Computed values

Pb6SnSe7 (R-3m) was studied in PBEsol, where its shear modulus (VRH average) equals 30.57 GPa, its Young's modulus E in the Hill approximation equals 77.07 GPa, its C11 equals 92.57 GPa, its C12 equals 26.43 GPa, its C13 equals 41.88 GPa and its C33 equals 77.53 GPa. Within PBEsol, CaF₂ (Fm3̄m, no. 225) (initial space group: Immm) is found to have a cell volume per atom of 13.3 A^3/atom. Measurements on it find a volume of 13.59 Å³/atom (diffraction).